Calculated properties

PBEsol+DMFT run on Re4Fe2PtPd3 (space group P4mm), on the lattice of Re4Fe2PtNi3 finished: computed band gap = 0.0 eV
PBEsol run on La2Fe17 (space group R-3m), -1% biaxial strain in the (0001) plane finished: lattice constant a = 8.272 Å, lattice constant c = 12.29 Å, density = 8.392 g/cm³, mean distance to the nearest neighbour = 2.431 Å, shortest distance from Fe to its first shell of neighbours = 2.310 Å, longest distance from Fe to its first shell of neighbours = 2.649 Å
LDA run on Hf2VIn (space group #123), +1% biaxial strain in the (001) plane, other dimensions held finished: density of states within about 0.2 eV of the Fermi level = 1.124 states/eV per atom, mean Fermi velocity = 2.685 10⁵ m/s
LDA run on LaBiTe (space group P4/nmm) finished: computed band gap = 0.0 eV
r2SCAN run on W2Co3Ag3 (space group #38) finished: density of states within about 0.2 eV of the Fermi level = 0.965 states/eV per atom
r2SCAN run on CdHgZn2S4 (space group #40) finished: hole mass (harmonic mean over directions) = 0.356 m_e, energy relative to the I-4 order = 17.74 meV/atom
r2SCAN run on Pt4NiAg (space group #123), spins alternating (001) planes finished: lattice constant a = 2.751 Å, lattice constant c = 11.81 Å, density = 17.60 g/cm³, mean distance to the nearest neighbour = 2.677 Å
r2SCAN run on Mn3B4 (space group #71), at 4 GPa finished: volume = 8 Å³ per atom; vs expt.: Mn3B4 (Immm) at ambient pressure: volume 8.24 Å³/atom (diffraction)